Formula & Symmetry & Case & Theory & Remark & Result & observed \\
\hline
LiInIr4O8 & F-43m & - & DFT-LDA & doubtful: it includes the strain energy of another functional's geometry & formation energy -1.04 eV per atom & - \\
rutile vanadium dioxide & P4₂/mnm & - & WC & - & density of states within about 0.2 eV of the Fermi level 0.475 states/eV per atom; spin polarisation near the Fermi level 92.73 %; largest spin moment on one atom 1.000 μB & - \\
Au₂CuSn₃ & P6₃/mcm & +2% isotropic strain within the (0001) plane & GGA-PBEsol & - & calculated band gap 0.00 eV & - \\
YSc₄AlN₆ & P4mm & +1% isotropic strain within the (001) plane & GGA-PBEsol & - & calculated band gap 0.00 eV & - \\
cupric oxide & P4₂/mmc & lattice fixed to that of AgO & HSE & - & calculated band gap 0.00 eV & - \\
CsMn₂P₂ & I4/mmm & +0.8% isotropic strain within the (001) plane & GGA-PBEsol & - & density of states within about 0.2 eV of the Fermi level 0.675 states/eV per atom; spin polarisation near the Fermi level -67.37 %; largest spin moment on one atom 1.752 μB; energy relative to the unstrained cell 0.889 meV/atom; mean in-plane stress, positive in tension 0.966 GPa & CsMn2P2 (I4/mmm): ordered moment = 2.94 μB (for Mn, at 3.5 K, by neutron diffraction, on a powder) \\
TlNaF₂ & R3̄m & lattice fixed to that of KNaF₂ & SevenNet-0+D3(BJ) (machine-learned potential) & without LO-TO splitting & highest zone-center phonon frequency 279 cm⁻¹ & - \\
MoS2 & - & sheet, +1.2% biaxial strain in its plane & GGA-PBE & - & lowest optical phonon at the zone centre (negative if imaginary) 272.9 cm⁻¹ & - \\